Calculated properties

We ran HSE03 on a 2D slab of WSSe and found that its theoretical VBM–CBM gap is 2.02 eV.

When tetragonal scandium niobate in P-4m2 (at 10 GPa) is calculated with RPBE, the theoretical VBM–CBM gap is 1.88 eV. As measured, ScNbO4 (monoclinic wolframite-type, P2/c) at ambient pressure has a band gap of 4.8 eV (powder, UV-vis diffuse reflectance).

When BaAu5 in P6/mmm is calculated with MACE-MPA-0 (machine-learned potential), the softest optical mode frequency at q = 0 (negative if unstable) is 41.75 cm^-1.

When cubic sodium hexafluorophosphate in Fm-3m is calculated with AM05, the average volume per atom is 15.1 Å^3/atom. When NaPF6 (Fm-3m) is measured, the volume is 13.79 Å³/atom (diffraction).

We ran PBE+U on cubic YMg4Ca in F-43m and found that its near-Fermi-level density of states (DOS, window half-width ≈ 0.2 eV) is 0.713 states/eV per atom.

When hexagonal Ga2SeS in P63mc (-1% uniaxial strain along [1-100]) is calculated with HSE06@PBE, the theoretical minimum direct band gap is 2.086 eV.

When rhombohedral HfCdCl6 in R-3m is calculated with rev-vdW-DF2 (remark: doubtful), the average volume per atom is 34.4 Å^3/atom.

We ran AM05 on ThCr2Si2-type Cu2BaS2 and found that its Hill-averaged shear modulus G_H is 37.68 GPa, its polycrystalline Young's modulus (Hill) is 96.82 GPa, its C11 is 142.8 GPa, its C12 is 32.27 GPa and its C13 is 50.50 GPa.

When trigonal LuScO3 in P3m1 is calculated with r2SCAN meta-GGA, the theoretical minimum direct band gap is 4.713 eV.

We ran GFN1-xTB (tight binding) on tetragonal Al2AsP in P-4m2 (-1% uniaxial strain along [110]) and found that its E_strain is 0.387 meV/atom and its uniaxial stress (tension positive) is -0.576 GPa.

When SrCaHf2O6 in P4/mmm is calculated with DFT (PBEsol), the average volume per atom is 13.7 Å^3/atom.

We ran r2SCAN meta-GGA on tetragonal perovskite VPbO3 (+2.25% biaxial strain in the (001) plane) and found that its net spin moment is 0.00 μB per atom.

We ran DFT (PBE) on FeMn3PtNi3 in P-4m2 and found that its average volume per atom is 12.7 Å^3/atom.

We ran PBEsol+U on AlTiTaO6 in P42nm and found that its conduction-band effective mass is 1.20 mₑ.

We ran RPBE on orthorhombic Ge2SiC in Pmm2 and found that its near-Fermi-level density of states (DOS, window half-width ≈ 0.2 eV) is 0.227 states/eV per atom and its Fermi velocity averaged over the Fermi surface is 9.193 10⁵ m/s.

We ran SevenNet-l3i5 (machine-learned potential) on La2TiFeO6 in P4/mmm and found that its bulk modulus is 142 GPa.

We ran PET-OMAD-S (machine-learned potential) on orthorhombic BiZn2CaSb in Pmmm and found that its average volume per atom is 28.2 Å^3/atom.

We ran DFT (PBEsol) on CsCl-type LiAu in Pm-3m (remark: doubtful) and found that its mean nearest-neighbour distance is 2.672 angstrom and its Au-site bond length averaged over the 8 nearest neighbours is 2.672 angstrom.

We ran DFT-LDA on CuZnW2O8 in P2 (remark: doubtful) and found that its near-Fermi-level density of states (DOS, window half-width ≈ 0.4 eV) is 0.325 states/eV per atom.

When a sheet of BiSbS3 is calculated with DFT (PBEsol), the cell parameter a is 3.894 angstrom, the lattice parameter b is 9.199 angstrom, the mean nearest-neighbour distance is 2.579 angstrom and the thickness between the outermost atoms is 6.135 angstrom.

We ran MACE-MPA-0 (machine-learned potential) on orthorhombic Fe4Pd2PtMn in Pmmm and found that its Hill-averaged shear modulus G_H is 69.34 GPa and its polycrystalline Young's modulus (Hill) is 180.9 GPa.

When monoclinic TaHfC2 in Cm (-3% biaxial strain in the (001) plane) is calculated with DFT (PBEsol), the theoretical VBM–CBM gap is 0.00 eV.

When cubic rubidium cadmium trifluoride in Pm-3m (-0.75% biaxial strain in the (110) plane) is calculated with DFT (PBE) (remark: without LO-TO splitting), the ω_max(Γ) is 402 cm^-1.

When orthorhombic HfCuNaSe3 in Pnma (+2.4% uniaxial strain along [001]) is calculated with DFT (PBEsol), the theoretical minimum direct band gap is 0.311 eV. In experiments on unstrained HfCuNaSe3 (P21/m), the band gap is 1.3 eV (powder, diffuse reflectance).

When ilmenite-type manganese metastannate in R-3 (+1.5% biaxial strain in the (0001) plane) is calculated with MACE-MPA-0 (machine-learned potential), the average volume per atom is 12.8 Å^3/atom. In the lab, unstrained MnSnO3 (R-3) shows a volume of 12.02 Å³/atom (diffraction).

We ran PET-MAD-S 1.6 (machine-learned potential) on η2-AlCu in C2/m (+1.2% biaxial strain in the (100) plane) and found that its average volume per atom is 13.9 Å^3/atom. When unstrained AlCu (C2/m) is measured, the volume is 14.03 Å³/atom (diffraction).

When tetragonal AlPtMo6 in P-4m2 is calculated with PET-OMat-S (machine-learned potential), the average volume per atom is 15.5 Å^3/atom.

When monoclinic NbTaO4 in P21/c is calculated with MACE-MPA-0 (machine-learned potential), the Hill-averaged shear modulus G_H is 73.91 GPa, the polycrystalline Young's modulus (Hill) is 200.4 GPa, the VRH Poisson's ratio is 0.356, the v_L (polycrystal) is 6.547 km s⁻¹, the transverse sound velocity v_t of the polycrystalline aggregate is 3.098 km s⁻¹ and the Debye temperature derived from elastic moduli is 451.5 K.

We ran DFT (PBEsol) on YSc2GaN4 in Cm (at 16 GPa) and found that its cell parameter a is 10.24 angstrom, its lattice parameter b is 3.120 angstrom, its unit cell dimension c is 5.493 angstrom, its density is 5.833 g/cc, its mean nearest-neighbour distance is 2.138 angstrom and its shortest bond length from Sc to its first coordination sphere is 2.127 angstrom.

We ran DFT-LDA on monoclinic Ti5ZrN6 in C2/m (+2.4% uniaxial strain along [100]) and found that its near-Fermi-level density of states (DOS, window half-width ≈ 0.4 eV) is 0.421 states/eV per atom.

When FeSe in P63/mmc (spins alternating (0001) planes) is calculated with DFT (PBEsol), the cell parameter a is 3.516 angstrom, the unit cell dimension c is 5.142 angstrom, the density is 8.136 g/cc and the mean nearest-neighbour distance is 2.403 angstrom. Measurements on FeSe (NiAs type, P63/mmc) find a = 3.64, c = 5.96 Å. Measurements on FeSe (hexagonal, P63/mmc) find a density of 6.7 g/cm³ (298 K).

We ran WC on orthorhombic PdPtSi2 in Pmc21 and found that its near-Fermi-level density of states (DOS, window half-width ≈ 0.2 eV) is 0.254 states/eV per atom.